With DFT (r2SCAN), we obtain for Mo2N in R-3m a volume of 12.0 Å³/atom. Experimentally, Mo2N (I41/amd) has a volume of 11.76 Å³/atom (diffraction).
With DFT (r2SCAN), we obtain for Li2GaBO4 in I-4 a volume of 8.9 Å³/atom.
Calculations on WC-type TaC with SCAN yield a volume of 11.4 Å³/atom. In the lab, TaC (Fm-3m) shows a volume of 11.04 Å³/atom (diffraction).
Calculations on rock-salt InN in Fm-3m (+1.5% uniaxial strain along [110]) with SevenNet-l3i5 (machine-learned potential) yield a volume of 13.2 Å³/atom. When unstrained InN (P63mc) is measured, the volume is 15.39 Å³/atom (diffraction).